H1 In1 O2 (space group No. 31), neutral In monovacancy (V_In), 32-atom host supercell, chemical potentials taken from the elemental phases / rSCAN (remark: doubtful: it includes the strain energy of another functional's geometry) / formation enthalpy 9.6 eV
Pd5InAs (space group P4/mmm), neutral In vacancy, 28-atom cell, from the pure elements / PET-OMat-S (machine-learned potential) / formation enthalpy 3.1 eV
Al1 As2 B1 (space group No. 160) / GGA-PBEsol / theoretical direct band gap 0.526 eV
delafossite AuAlO2(11-20) slab (space group No. 166), 5.8-Å-thick slab / GGA-PBE / IP 4.7 eV
B2 C1 Se1 (space group No. 160), neutral Se monovacancy (V_Se), 28-atom simulation cell / GGA-PBE / avg. 1NN radial relaxation around the defect (+ outward, − inward) -0.243 Å / largest host-atom relaxation distance 0.325 Å
AlTaO4 (space group C2/m), (001) surface, 6.2 Å film / PBE0@PBE / IP 8.5 eV
Ti (space group No. 229) / GGA-PBE / V/N 17 Å³/atom; vs measured: volume = 17.68 Å³/atom (298 K, diffraction)
monoclinic NaOH(010) slab (space group No. 11), 11.8-Å-thick slab / HSE06@PBE / IP 5.6 eV
PbSnO2 (space group P4/nmm) / LDA / V/N 18 Å³/atom
NbS2, sheet / optB88-vdW / work function Φ 6.2 eV
ordered Cd0.5Zn0.5O(11-20) slab (space group No. 156), 6.8-Å-thick slab / SevenNet-0 (machine-learned potential) / surface formation energy 0.6 J/m^2
rock salt ZrC(001) slab, 14.0-Å-thick slab / GGA-PBEsol (remark: doubtful) / work function Φ 4.1 eV; vs measured: ZrC (Fm-3m): work function = 3.8 eV
CrO3 (space group Ama2) / PBE+D3(BJ) / mean high-frequency relative permittivity 4.175 / long-wavelength index of refraction (isotropic average) 2.043; vs measured: CrO3 (Ama2): refractive index = 1.634 (film, at 193 nm)
CoSb3 skutterudite, neutral Sb monovacancy (V_Sb), 32-atom simulation cell / SCAN / theoretical electronic gap between occupied and empty levels 0.000 eV
B20 CoSi, Ni dopant on a Co site (Ni_Co), sublattice concentration 1/16 / GGA-PBE (remark: doubtful) / energy of substitution 0.1 eV
C1 Si3 (space group No. 115), neutral C monovacancy (V_C), 32-atom simulation cell / BLYP / average DOS within approximately ±0.4 eV of the Fermi level 0.187 states/eV per atom